DFT results

crystal, symmetry, case, theory, remark, result, expt.
Ca4GeP, P4/mmm, -, DFT-HSE06, -, volume 29 Å3/atom, -
MgAgSe2O6, C2/m, uniaxially strained by +2.4% along [100], r²SCAN-L, -, electronic density of states near the Fermi level (within about 0.2 eV) 0.253 states/eV per atom; strain energy 0.363 meV atom⁻¹; stress along the uniaxial loading direction (positive for tension) 0.662 GPa, -
Ba2ZrSnO6, Fm-3m, -, SevenNet-l3i5 (machine-learned potential), -, maximum zone-centre phonon frequency ω_max of the modelled cell 759.2 1/cm, -
2H-BaNiO3, -, +0.75% equibiaxial strain in (10-10), vdW-DF-C09, -, strain energy 1.103 meV atom⁻¹; ⟨σ_∥⟩ (tension positive) 1.804 GPa, -
Mg2ScPd3, P4/mmm, +3% uniaxial strain along [110], PET-OMAD-S (machine-learned potential), -, lowest optical phonon frequency at Γ (imaginary shown as negative) 83.30 1/cm, -
KLiWO4, I-4, -, DFT-r2SCAN, -, computed E_gap 5.6 eV, -
CaLaRu2Sn2, P4mm, -, DFT-PBEsol, -, volume 24 Å3/atom, -
L12 NiAu3, Pm-3m, -, RPA@PBEsol, doubtful: it includes the strain energy of another functional's geometry, formation energy per atom 0.1 eV per atom, -
Cs2RuBr2Cl4, I4/mmm, -, DFT-PBEsol, -, net magnetic moment μ 0.2 Bohr magnetons per atom, -
Rh5Sn3, Cmmm, -, DFT-PBEsol, -, bulk modulus K 199 GPa, -
Sr2ZnCd3Pb2Si2, C2, -, DFT-r2SCAN, -, "⟨d_NN⟩ (Pb site, 5-fold coordination) 2.967 Å", -
BaMoO4, I4_1/amd, -, HSE06+BSE, -, binding energy E_b of the lowest-energy direct exciton 2.078 eV; lowest dipole-allowed exciton energy 3.684 eV; refractive index at 589 nm including excitonic effects 1.852, -
AuAlS2, I-42d, -, PET-OMat-S+D3(BJ) (machine-learned potential), -, volume 21 Å3/atom, -
Mg3NiSc4, Im-3m, -, PET-OMAD-S (machine-learned potential), doubtful: the cell and its end members may not have kept one structure, energy relative to the composition-weighted average of MgSc and NiSc in their Pm-3m forms 97.26 meV atom⁻¹, -
Ag2PbSe2O8, R-3m, -, DFT-r2SCAN, doubtful, orientationally averaged effective hole mass (harmonic average) 3.757 m_e, -
Cu2HgSnS4, I-42m, -, DFT (LDA), -, formation energy per atom -0.4 eV per atom, -
Ni4SnSiO8, F-43m, under 8 GPa pressure, SevenNet-l3i5 (machine-learned potential), without LO-TO splitting, top zone-centre optical mode 816 1/cm, -
GaAlS3, Cc, uniaxially strained by +1.5% along [001], PET-OMat-S (machine-learned potential), -, volume 23 Å3/atom, -
IrIn6, P4/mmm, -3% equibiaxial strain in (110), DFT-r2SCAN, without LO-TO splitting, top zone-centre optical mode 171 1/cm, -
SnSeS4, P2/m, under 2 GPa pressure, PBE0, -, computed E_gap 2.2 eV, -
alpha′-Ag3In, Pm-3m, +3.38% shear strain between [001] and [110], DFT-r2SCAN, -, mean nearest-neighbour distance 2.926 Å; shortest In–neighbor distance in the first coordination shell 2.926 Å; maximum distance from In to its first-shell neighbors 2.997 Å, -
Ti2CuPd5, I4/mmm, -, DFT-HSE06, -, electronic density of states near the Fermi level (within about 0.2 eV) 0.246 states/eV per atom; near-E_F spin polarization 70.33 %; largest atomic spin magnetic moment 0.718 Bohr magnetons, -
ZrSn2S3Se3, P3m1, uniaxially strained by -0.75% along [11-20], DFT (LDA), -, volume 23 Å3/atom, -
Hg2Zn4S3Se3, P3m1, uniaxially strained by +1% along [0001], DFT-HSE06, -, lowest optical phonon frequency at Γ (imaginary shown as negative) 23.83 1/cm, -
TiRhCo2, P4/mmm, -, r²SCAN+rVV10, -, volume 12 Å3/atom, -
BaMgTe2, Pnma, -, DFT-r2SCAN, -, formation energy per atom -1.6 eV per atom, -
LiSi2P3, Imm2, -, TPSS, -, computed E_gap 0.2 eV, -
Mn2OSe, I-42d, -, DFT-r2SCAN, not the ground state, computed E_gap 0.2 eV, -
BeOsSi, I4mm, -, DFT-HSE06, -, formation energy per atom -0.6 eV per atom, -
Ga3Al5P8, P3m1, -, DFT-HSE06, -, computed minimum direct band gap 2.571 eV, -
post-perovskite MgGeO3, Cmcm, -, DFT-HSE06, -, volume 9 Å3/atom, "MgGeO3 (C2/c): volume 10.88 Å³/atom (293 K, diffraction)"
SrCaI4, Cmmm, -, ωB97X, -, computed E_gap 8.9 eV, -